DFT results

Q: What does PBE give for the (010) surface of GeSi2C2Sn (Cm) (6.9 Å film)?
A: The computed band gap is 0.23 eV.

Q: What does PBE+D4 give for the (001) surface of Hg3O2Cl2 (P21/c) (6.4 Å film) (remark: doubtful: the cells may differ in a second way, such as a distortion that only some of them made, so their differences needn't come from the stated change)?
A: The computed band gap is 2.22 eV.

Q: What does LDA give for CsYAg8 (C2/m, #12)?
A: The computed band gap is 0.00 eV.

Q: What does LDA give for a sheet of 2H-CdI2 (P-3m1, #164) (2-layer slab)?
A: The computed band gap is 2.17 eV.
Measurements on CdI2 (P-3m1) find a band gap of 3.48 eV (an indirect gap, at 77 K, by optical absorption, on a single crystal).

Task: estimate the PBEsol result for ordered ZrGe0.5Si0.5O4 (I-4, #82).
Answer: computed band gap 4.08 eV

Q: What does PBE give for the (1 1 0) facet of bcc Nb (slab thickness = 9.3 Å)?
A: The computed band gap is 0.00 eV.
As measured, bulk Nb (Im-3m) has a band gap of 0 eV (a metal, no gap).

Task: estimate the LDA result for the (001) surface of RhSn (P213) (10.2 Å film).
Answer: computed band gap 0.00 eV

Task: estimate the r2SCAN result for the (100) surface of GaNbO4 (I-4m2) (5.7 Å film).
Answer: computed band gap 2.26 eV

Task: estimate the optB86b-vdW result for a sheet of Ge2SSe (Pmc21) (3 layers).
Answer: computed band gap 1.10 eV
In experiments on bulk Ge2SSe (alloy, Pnma), the band gap is 1.28 eV (optical absorption).

Task: estimate the PBEsol result for the (1 0 0) facet of Pd2PtCo3O6 (C2/m, #12) (slab thickness = 4.9 Å).
Answer: computed band gap 0.00 eV

Task: estimate the HSE06@PBE result for the (0 0 1) facet of rock-salt MgSe (Fm-3m, #225) (slab thickness = 13.6 Å).
Answer: computed band gap 2.71 eV
Experiment gives bulk MgSe (zinc blende, F-43m) a band gap of 4.05 eV (300 K).

Task: estimate the r2SCAN result for the (0 1 0) facet of Hf2TiC3 (Immm, #71) (slab thickness = 9.0 Å).
Answer: computed band gap 0.00 eV

Task: estimate the PBE result for InTe (C2/m, #12) (remark: doubtful: so small a gap may close between the k-points).
Answer: computed band gap 0.06 eV
Experiment gives InTe (I4/mcm) a band gap of 0.22 eV (polycrystal, optical absorption).

Q: What does rSCAN give for a sheet of Hf2TiS6 (C2/m, #12) (2-layer slab)?
A: The computed band gap is 0.83 eV.

Task: estimate the HSE06 result for the (0001) facet of trigonal Te (slab thickness = 6.0 Å).
Answer: computed band gap 0.73 eV
As measured, bulk Te (P3121) has a band gap of 0.33 eV (0 K).

Task: estimate the LAK result for a sheet of SnPtS2Te2.
Answer: computed band gap 0.00 eV

Q: What does r2SCAN+rVV10 give for the (1 0 0) facet of LaIrSi3 (I4mm, #107) (slab thickness = 4.3 Å)?
A: The computed band gap is 0.00 eV.
In experiments on bulk LaIrSi3 (I4mm), the band gap is 0 eV (a metal, no gap).

Q: What does HSE06@PBE give for 1T-HfSe2?
A: The computed band gap is 1.02 eV.
When HfSe2 (P-3m1) is measured, the band gap is 1.31 eV (20 K, transmittance and thermoreflectance).

Task: estimate the PBE+D3 result for the (11-20) surface of MgGeN2 (P3m1) (8.0 Å film).
Answer: computed band gap 0.76 eV
In experiments on MgGeN2 (Pna21), the band gap is 4.28 eV (film, optical transmittance).

Task: estimate the PW91 result for ordered Sr0.5Ca0.5Zn2P2 (C2/m, #12).
Answer: computed band gap 0.89 eV

Task: estimate the PBE result for Pb2HfTiO6 (Amm2).
Answer: computed band gap 2.35 eV

Task: estimate the PW91 result for Bi4SbAs3 (R3m).
Answer: computed band gap 0.00 eV

Q: What does HSE06+D3(BJ)-ATM give for Cs2TiBrI4Cl (Cm, #8)?
A: The computed band gap is 1.52 eV.

Task: estimate the HSE06 result for the (11-20) facet of ordered PbS0.5Se0.5 (P3m1, #156) (slab thickness = 4.2 Å).
Answer: computed band gap 1.89 eV
In the lab, bulk PbS0.5Se0.5 (alloy, Fm-3m) shows a band gap of 0.33 eV (300 K).